DFT results

Within PBEsol+SOC, tetragonal Ag3Zn [I4/mmm, no. 139] is found to have an electronic DOS in a window of about ±0.2 eV centered on the Fermi energy of 0.277 states/eV per atom.
BeZnS2 [P3m1] (-1% uniaxial strain along [1-100]) was studied in PBEsol0, where its calculated energy gap equals 4.72 eV.
Within revTPSS, PtAl4Si [R-3m] is found to have an electronic DOS in a window of about ±0.2 eV centered on the Fermi energy of 0.299 states/eV per atom.
Within PET-OMAD-S (machine-learned potential), wurtzite zinc selenide [P63mc, no. 186] (remark: without LO-TO splitting) is found to have a maximum zone-center phonon frequency (no LO-TO splitting) of 213 cm^-1. Experiment gives ZnSe (zinc blende, F-43m) a highest zone-centre phonon of 205 cm⁻¹ (powder, 300 K, Raman scattering).
Within PBEsol0, monoclinic Lu2Ga2SiGe3O14 [C2/m, no. 12] is found to have a calculated energy gap of 4.16 eV.
tetragonal Cs2PdH2 [I4/mmm, no. 139] was studied in PET-OMat-S (machine-learned potential), where its c11 equals 23.13 GPa, its c12 equals 8.60 GPa, its c13 equals 6.37 GPa, its c33 equals 26.26 GPa and its c44 equals -2.40 GPa.
Within DFT (PBEsol), tetragonal Ti2Ru3IrAl2 [P4/mmm, no. 123] is found to have an electronic DOS in a window of about ±0.2 eV centered on the Fermi energy of 0.303 states/eV per atom, a G_Hill of 120.0 GPa, a modulus of elasticity (Hill average) of 307.6 GPa, a c11 of 429.0 GPa, a c12 of 135.2 GPa and a c13 of 137.2 GPa.
tetragonal MgYAgAu [I4/mmm, no. 139] was studied in PET-OMAD-S (machine-learned potential), where its G_Hill equals 28.38 GPa, its modulus of elasticity (Hill average) equals 75.52 GPa, its highest Γ-point phonon frequency of the simulation cell equals 231.1 cm^-1, its mixing energy relative to MgYAu2 and MgYAg2 in the P4/mmm structure equals -10.24 meV per atom, its Voigt-Reuss-Hill Poisson ratio ν_VRH equals 0.331 and its longitudinal wave speed cL in a polycrystal equals 3.602 km/s.
cubic PdAlSn [F-43m, no. 216] was studied in vdW-DF-cx, where its calculated energy gap equals 0.00 eV.
trigonal Mo6BGe2 [P-31m, no. 162] was studied in DFT (r2SCAN) (remark: doubtful: the cell and its end members may not have kept one structure), where its mixing energy relative to Mo2Ge and Mo2B in the P-31m structure equals 7.674 meV per atom.
monoclinic BaLaTeS [C2/m, no. 12] was studied in optB86b-vdW (remark: doubtful: it includes the strain energy of another functional's geometry), where its heat of formation equals -1.95 eV per atom.
tetragonal HfTa2WO10 [P4mm, no. 99] was studied in DFT (r2SCAN), where its lowest ω_opt(Γ) (< 0 if imaginary) equals -25.13 cm^-1.
LaFeMnSi2 [I-4m2] was studied in DFT (r2SCAN) (remark: doubtful), where its total magnetic moment per atom equals 0.42 μB/atom.
tetragonal GaAlN2 [P4/mmm, no. 123] ([100] axis strained uniaxially by -3%) was studied in DFT (PBEsol), where its n_avg (long-wavelength limit, mean over directions) equals 2.525.
tetragonal Y3Hg2Ga [P4/mmm, no. 123] (using the Y3Au2Ga cell parameters) was studied in hybrid DFT (HSE06), where its electronic DOS in a window of about ±0.2 eV centered on the Fermi energy equals 0.532 states/eV per atom.
trigonal TaNb3C2N2 [P3m1, no. 156] was studied in DFT (PBEsol) (remark: without LO-TO splitting), where its maximum zone-center phonon frequency (no LO-TO splitting) equals 692 cm^-1.
ZrSiN2O [Cc] was studied in DFT (r2SCAN), where its CBM effective mass equals 2.29 m_e.
tetragonal HfPd6Zn [P4/mmm, no. 123] was studied in DFT (LDA), where its electronic DOS in a window of about ±0.2 eV centered on the Fermi energy equals 0.758 states/eV per atom.
Within DFT (r2SCAN), rhombohedral NbIr3Si4 [R3, no. 146] is found to have an electronic DOS in a window of about ±0.2 eV centered on the Fermi energy of 0.381 states/eV per atom.
La2NiZn [Amm2] (at 3 GPa) was studied in hybrid DFT (HSE06), where its calculated energy gap equals 0.00 eV.
cubic ScAu4Al [F-43m, no. 216] was studied in hybrid DFT (HSE06), where its lowest ω_opt(Γ) (< 0 if imaginary) equals -63.52 cm^-1.
Within DD-RSH-CAM, monoclinic BaSr2CaSe4 [P2/m, no. 10] is found to have a calculated energy gap of 3.60 eV.
Within DFT (LDA), tetragonal MgAgP [P4/nmm, no. 129] is found to have a heat of formation of -0.32 eV per atom.
Within DFT (r2SCAN), PbCl2 [P21/m] (+0.5% biaxial strain in the (100) plane) (remark: without LO-TO splitting) is found to have a maximum zone-center phonon frequency (no LO-TO splitting) of 192 cm^-1.
trigonal BaSr2S3 [P-3m1, no. 164] was studied in PBEsol on HSE06 bands + spin-orbit coupling, where its mean mobility of electrons over crystal directions at 300 K equals 43.50 cm²/Vs, its 300 K electron mobility parallel to the basal plane equals 44.05 cm²/Vs and its electron mobility μe in the c direction at 300 K equals 42.41 cm²/Vs.
Within DFT (PBEsol), tetragonal Mn2AgAl3 [P4/mmm, no. 123] is found to have a total magnetic moment per atom of 0.69 μB/atom.
Within r2SCAN+D3(BJ)-ATM, rhombohedral BaSrAsBr [R3m, no. 160] is found to have a static dielectric constant ε0 of 12.0.
Within PET-OMAD-S (machine-learned potential), orthorhombic Ga2Al2N3P [Cmm2, no. 35] (remark: without LO-TO splitting) is found to have a maximum zone-center phonon frequency (no LO-TO splitting) of 612 cm^-1.
Zr2PdAl2 [P4/mbm] was studied in HISS, where its electronic DOS in a window of about ±0.2 eV centered on the Fermi energy equals 0.260 states/eV per atom.
2H-tungsten diselenide (1.5 GPa) was studied in DFT (LDA), where its calculated minimum direct band gap equals 1.650 eV. In the lab, WSe2 (2H, P63/mmc) at ambient pressure shows a smallest direct gap of 1.71 eV (77 K, A exciton transition energy, exciton binding not added).
HfRu4Pt [F-43m] was studied in DFT (r2SCAN), where its cell volume per atom equals 15.4 Å^3/atom.
KLi2As [R3m] was studied in PET-OMat-S+D3(BJ) (machine-learned potential), where its cell volume per atom equals 24.1 Å^3/atom.